Calculated properties

monoclinic InAl2NAs2 in Cm by DFT (r2SCAN) → lowest optical-branch frequency at the BZ center (negative for an imaginary mode) 72.66 cm⁻¹
tetragonal Pt4GeSi in P4/mmm by DFT (PBEsol) → density of states within about 0.2 eV of the Fermi energy 0.266 states/eV per atom, Hill-averaged shear modulus GH 64.57 GPa, isotropic Young's modulus in the Voigt–Reuss–Hill (VRH) scheme 175.9 GPa, elastic stiffness c11 292.8 GPa, elastic stiffness c12 215.7 GPa, elastic stiffness c13 171.8 GPa
orthorhombic KZrF5 in Immm, (001) in-plane biaxial strain of -0.5% by SG4 → volume 20.5 Å³ per atom [experimental value: unstrained KZrF5 (P-1): volume 13.64 Å³/atom (293 K, diffraction)]
orthorhombic K4NaLi3S2Se2 in Fmm2 by DFT (PBEsol) (remark: doubtful) → directional harmonic mean hole mass ⟨1/mh*⟩⁻¹ 1.153 m_0
tetragonal NaBaSeF in P4/nmm by N12 → bulk modulus B 38 GPa
orthorhombic TaAl2W6Ti3 in Imm2 by DFT (r2SCAN) → mean Al–neighbor distance (14 nearest neighbors) 2.936 Å
YFCl2 in C2/c by DFT (r2SCAN) → ρ 3.612 g cm⁻³, mean nearest-neighbour (NN) spacing 2.479 Å, a 8.880 Å, b 5.786 Å, c-axis length 6.799 Å, lattice angle β of the conventional cell 109.7 degrees
2H-CrS2 by PBEsol+DMFT → largest paramagnetic-state d-shell local moment at long times 0.071 μB, max. instantaneous d moment 1.957 μB
orthorhombic Sr2CdAsSb in Cmc2_1, (010) in-plane biaxial strain of +1.5% by DD-r²SCANH → theoretical minimum vertical band gap 1.060 eV
orthorhombic Pb3MgSeTe3 in Amm2 by DFT (PBEsol) → bulk modulus B 38 GPa
monoclinic TaReMoP3 in Cm by MS-PBEl (remark: doubtful: it includes the strain energy of another functional's geometry) → E_f -0.50 eV/atom
orthorhombic Ni3Zn2Al in Cmmm by DFT (r2SCAN) → theoretical energy gap 0.00 eV
rhombohedral Zr2AlC in R3m by DFT (r2SCAN) (remark: without LO-TO splitting) → highest optical phonon frequency at Γ 570 cm⁻¹
monoclinic HfNbTi2C4 in P2/m by DFT (PBEsol) → lowest optical-branch frequency at the BZ center (negative for an imaginary mode) 168.2 cm⁻¹, electron-phonon coupling strength λ 0.405, electronic mean free path at T = 300 K 8.427 nm
tetragonal Ag2MnPbTe4 in I-42m by DFT (PBEsol) → volume 31.9 Å³ per atom
2H-Au by SG4 (remark: without LO-TO splitting) → highest optical phonon frequency at Γ 148 cm⁻¹